- trigonal ordered HfS₁.₅Se₀.₅ (P3m1): PBE+D3(BJ) bulk modulus 39 GPa
- rhombohedral Sc₃YAlN₅ (R3m): PBE bulk modulus 193 GPa
- rhombohedral RbSn₂N₃O₁₂ (R-3): MACE-MPA-0 (machine-learned potential) bulk modulus 80 GPa
- tetragonal ordered Cd₀.₅Zn₀.₅Te (P-4m2): PET-MAD-S 1.6 (machine-learned potential) bulk modulus 42 GPa
- CoPdGe (P3m1): MACE-MPA-0 (machine-learned potential) bulk modulus 131 GPa
- tetragonal Ca₂Mn₂N (P4/mmm): PET-OMat-S (machine-learned potential) bulk modulus 43 GPa
- orthorhombic silver selenide (Ag₂Se) (Cmcm), starting from the Cmcm structure: SevenNet-0 (machine-learned potential) bulk modulus 23 GPa
- Pt2In3Ga (P-4m2): MACE-MPA-0 (machine-learned potential) bulk modulus 84 GPa
- zinc blende gallium nitride (F-43m), at 10 GPa: PET-OMat-S (machine-learned potential) bulk modulus 210 GPa [observed: GaN (P63mc) at ambient pressure: bulk modulus = 200 GPa (recommended rounded value)]
- trigonal ordered MgS₀.₅Te₀.₅ (P3m1): PET-OMat-S+D3(BJ) (machine-learned potential) bulk modulus 45 GPa
- rock salt scandium nitride: SevenNet-l3i5 (machine-learned potential) bulk modulus 199 GPa [observed: bulk modulus = 221 GPa (powder, synchrotron XRD in a diamond anvil cell to 53.9 GPa)]
- cubic Ge₅C₃ (P-43m): PW91 bulk modulus 103 GPa